crystal & space group & case & method & remark & result & experimental value \\
\hline
BeCaMnP2 & P-3m1, trigonal & - & DFT-HSE06 & - & calculated band gap 1.39 eV & - \\
Br7IrPt & R-3, rhombohedral & - & r²SCAN+rVV10 & - & formation energy -0.34 eV/atom & - \\
Li2O3Si & Cmc21, orthorhombic & - & DFT-r2SCAN & - & net magnetic moment 0.00 μB/atom & - \\
N3Sc2V & P63/mmc, hexagonal & - & DFT-r2SCAN & - & volume 10.2 Å³/atom & - \\
Fe3InO9Rh2 & R-3c, rhombohedral & - & r²SCAN+U & - & density 6.31 g/cm³; energy above competing phases 28 meV/atom & - \\
RbAuCl3 & I4/mmm & - & HSEsol & - & volume 28.9 Å³/atom & - \\
LaAg5In2 & R-3m & - & DFT-r2SCAN & - & density 8.81 g/cm³; energy above competing phases 67 meV/atom; cohesive energy 3.08 eV/atom; states at Fermi level 0.52 per eV per atom & - \\
BaSrCu2S3 & C2/c & - & DFT-r2SCAN & - & net magnetic moment 0.00 μB/atom & - \\
Zn3As2 & P42/nmc & no spin & r²SCAN+rVV10 & - & density 5.74 g/cm³; cohesive energy 2.43 eV/atom & Zn3As2 (D5_9, tetragonal, P42/nmc): density 5.578 g/cm³ \\
As2AuHgNaSr & Pmma, orthorhombic & - & r²SCAN+rVV10 & - & density 7.44 g/cm³; cohesive energy 2.93 eV/atom; states at Fermi level 0.038 per eV per atom & - \\
Li2Cu2O3 & P-1 & - & DFT-r2SCAN & - & volume 9.8 Å³/atom & - \\
Cl6Fr4Mn & R-3c, rhombohedral & (12-32) facet, spin polarization neglected & r²SCAN+U+rVV10 & - & surface energy 0.26 J/m2 & - \\
Fe3Zn3C & Pbcm & - & DFT-PBEsol & - & net magnetic moment 0.63 μB/atom & - \\
GeTc2O6 & P-31m & - & DFT-HSE06 & - & volume 9.9 Å³/atom & - \\
B3Co10Fe & Fm-3m, cubic & - & r²SCAN+DMFT at 600 K with a fixed double counting & - & magnetic ions' share of the states at the poorer edge of the gap by DMFT, taken as 0 if there is no gap or a wide band sets it 0.00 %; mean lasting moment of the Fe atoms by DMFT 2.36 μB & - \\
CTh & P-3m1, trigonal & - & DFT-r2SCAN & - & net magnetic moment 0.00 μB/atom & - \\
CuLa2MnO6 & P-1, triclinic & - & r²SCAN+U & - & density 6.92 g/cm³; energy above competing phases -30 meV/atom & - \\
CdCs2I6Sr & R3, rhombohedral & (01-12) facet & r²SCAN+rVV10 & - & surface energy 0.13 J/m2 & - \\
MnPd & P4/mmm, tetragonal & - & DFT-r2SCAN & - & volume 14.8 Å³/atom & MnPd (Pm-3m): volume 15.63 Å³/atom (diffraction) \\
In3N5W & P21, monoclinic & - & DFT-r2SCAN & - & density 6.74 g/cm³; energy above competing phases 94 meV/atom & - \\
Rb4KBaMg8Ga8(NO)F48·2H2O & P1, triclinic & - & DFT-r2SCAN & - & density 3.46 g/cm³; energy above competing phases 23 meV/atom; cohesive energy 4.42 eV/atom & - \\
Cs2HgO4Sn & I-4, tetragonal & - & r²SCAN+rVV10 & - & net magnetic moment 0.00 μB/atom & - \\
RhSb3Zn3 & P21/m, monoclinic & - & r²SCAN+rVV10 & - & density 8.00 g/cm³; energy above competing phases 107 meV/atom; cohesive energy 2.91 eV/atom; states at Fermi level 0.30 per eV per atom & - \\
K2LiSb3O9 & Pnn2 & - & DFT-HSE06 & - & calculated least direct gap 4.14 eV; density 4.63 g/cm³ & - \\
AuFePd6 & P4/mmm, tetragonal & - & DFT-r2SCAN & - & formation energy -0.12 eV/atom & - \\
CuSiZr2 & Pmmn, orthorhombic & - & DFT-r2SCAN & - & calculated band gap 0.00 eV & - \\
Mn2Ga & I4/mmm & - & DFT-PBEsol & - & volume 11.3 Å³/atom & - \\
Nb8Si & P-62m & - & DFT-r2SCAN & - & net magnetic moment 0.00 μB/atom & - \\
Ce3ErEuN5 & P21/m, monoclinic & - & DFT-r2SCAN & 4f moments left out; the magnetic order is undecided & net magnetic moment 0.85 μB/atom & - \\
BLiO2 & Cc, monoclinic & (010) facet & DFT-r2SCAN & - & ionization energy 6.80 eV & - \\
Al2AsAu5Sr & P1, triclinic & - & DFT-r2SCAN & - & formation energy -0.51 eV/atom & - \\
Cs12O3P4S8Se5 & P1, triclinic & (1-10) facet & DFT-r2SCAN & - & surface energy 0.20 J/m2 & - \\